Calculated properties

Q: What does PBE give for Ta4AlC3 in No. 194?
A: The lattice constant a is 3.103 Å and the lattice constant c is 24.674 Å.
In experiments on it, a = 3.1, c = 24.1 Å (α).

Task: estimate the r²SCAN+D4 result for rutile SnO2 in P42/mnm (remark: the highest of several in any direction).
Answer: LO phonon at Γ 750 cm⁻¹

Task: estimate the PBEsol result for PbFe12O19 in No. 194.
Answer: spin moment of Fe 3.07 μB and spin moment of O 0.10 μB

Q: What does PBE give for C15 LuRh2 in No. 227?
A: The energy of formation is -0.73 eV/atom.

Q: What does revTPSS give for ZnMn2O4 in No. 141?
A: The lattice constant a is 5.715 Å and the lattice constant c is 9.287 Å.
Experiment gives it a = 8.092 Å (tetragonally distorted spinel).

Q: What does BEEF-vdW, with its ensemble's spread give for zinc-blende ZnS?
A: The energy of formation is -0.84 eV/atom.
As measured, it has a formation enthalpy of -206 kJ/mol (sphalerite, 298 K).

Task: estimate the PBE0 result for TbB4 in No. 127.
Answer: lattice constant a 7.089 Å and lattice constant c 4.018 Å
Experiment gives TbB4 (P4/mbm) a = 7.119, c = 4.029 Å (tetragonal).

Q: What does r2SCAN give for Ni in No. 225?
A: The bulk modulus is 219 GPa.
Measurements on it find a bulk modulus of 186 GPa (isothermal).

Task: estimate the HSEsol result for B1 NaI.
Answer: TO phonon at Γ 117 cm⁻¹
Experiment gives it a zone-centre TO phonon of 117 cm⁻¹ (infrared reflectivity oscillator fit).

Q: What does BLYP give for BaV6O11 in No. 194?
A: The energy of formation is -2.56 eV/atom.

Task: estimate the HSEsol result for IrSi3 in No. 186.
Answer: lattice constant a 4.703 Å and lattice constant c 6.254 Å
In the lab, it shows a = 4.351, c = 6.622 Å (diffraction).

Q: What does r²SCAN+rVV10 give for B1 YN?
A: The energy of formation is -2.04 eV/atom.
In experiments on it, the formation enthalpy is -299.2 kJ/mol (cubic, 298 K).

Task: estimate the r2SCAN result for LaNi in Cmcm.
Answer: volume 22.7 Å³/atom

Q: What does B3LYP give for spinel HgCr2S4?
A: The volume is 20.4 Å³/atom.

Q: What does vdW-DF3-opt2 give for LuMnO3 in P63cm?
A: The net moment is 0.27 μB/atom.

Task: estimate the revPBE result for TaMn2 Laves phase.
Answer: spin moment of Ta 0.04 μB and spin moment of Mn 1.08 μB

Task: estimate the MS2 result for GaSb-I.
Answer: bulk modulus 51 GPa
When it is measured, the bulk modulus is 57 GPa.

Q: What does AM05 give for Th3P4-type La3Se4?
A: The lattice constant a is 8.962 Å.
In the lab, it shows a = 9.06 Å (diffraction).

Q: What does LC-ωPBE give for Bi3(TeO6)(BO3) in P63 (on the r2SCAN structure)?
A: The calculated band gap is 8.95 eV.

Q: What does rev-vdW-DF2 give for Tl4PbTe3 in No. 140?
A: The energy of formation is -0.32 eV/atom.

Task: estimate the r²SCAN+D3 result for chalcopyrite CdGeAs2 in I-42d.
Answer: elastic constant C33 83.6 GPa, elastic constant C44 43.1 GPa and elastic constant C66 40.5 GPa
In the lab, it shows a C33 of 83.4 GPa (tetragonal, single crystal, 298 K), a C44 of 43.2 GPa (single crystal) and a C66 of 40.8 GPa (tetragonal, single crystal, 298 K).

Task: estimate the PBE result for SrSn2Se4 in Fdd2.
Answer: volume 31.2 Å³/atom
Experiment gives it a volume of 28.99 Å³/atom (293 K, diffraction).

Task: estimate the RPBE result for α-CoI2 in No. 164 (remark: it relaxed far from the starting structure; in its own antiferromagnetic order).
Answer: net moment 0.00 μB/atom

Q: What does r²SCAN0 give for GdAlO3 perovskite?
A: The spin moment of Gd is 6.90 μB.
Experimentally, it has an ordered moment of 6.1 μB (for Gd, below 0.83 of the Néel temperature, neutron diffraction).

Q: What does G0W0 from HSE06 give for CsYHgSe3 in No. 63 (at the r2SCAN+rVV10 geometry)?
A: The calculated band gap is 3.00 eV.
In the lab, CsYHgSe3 (Cmcm) shows a band gap of 2.54 eV (single crystal, (001) face, single-crystal optical absorption).

Task: estimate the r2SCAN result for zircon-type TbPO4 (at the r2SCAN+D4 geometry) (remark: of the electrons alone, at long wavelengths).
Answer: refractive index 1.77 and birefringence 0.0990
Measurements on it find a refractive index of 1.866 (at 589 nm, along c).

Q: What does MS2 give for NaMgF3 in Pnma?
A: The lattice constant a is 5.479 Å, the lattice constant b is 7.622 Å and the lattice constant c is 5.323 Å.
Experimentally, it has a = 5.481, b = 7.633, c = 5.329 Å (4 K, diffraction, on the paper's own axes).

Q: What does optB88-vdW give for D03 Fe3Al?
A: The bulk modulus is 179 GPa.
Experiment gives it a bulk modulus of 144 GPa (single crystal, single-crystal elastic constants).

Q: What does PBE0 give for tetragonal TlS in I4/mcm (on the r2SCAN+rVV10 structure)?
A: The calculated band gap is 1.71 eV.
In experiments on it, the band gap is 1.1 eV (single crystal).

Task: estimate the revPBE+D3 result for rutile-type MnF2 (remark: D3 may have made this false; without LO-TO splitting).
Answer: top optical phonon 452 cm-1
Measurements on it find a highest zone-centre phonon of 476 cm⁻¹ (rutile, single crystal, 298 K, B2g, highest Raman-active mode; infrared modes not listed, Raman scattering).

Q: What does HSEsol give for CdI2-type TiCl2?
A: The lattice constant a is 3.608 Å and the lattice constant c is 6.331 Å.
Experimentally, it has a = 3.561, c = 5.875 Å.

Task: estimate the PET-OMat, Reuss's bound at 300 K, on a structure that the potential relaxed and DFT didn't result for pyrochlore-type La2Zr2O7.
Answer: bulk modulus 147 GPa
Experiment gives it a bulk modulus of 168 GPa (powder, synchrotron XRD in a diamond anvil cell).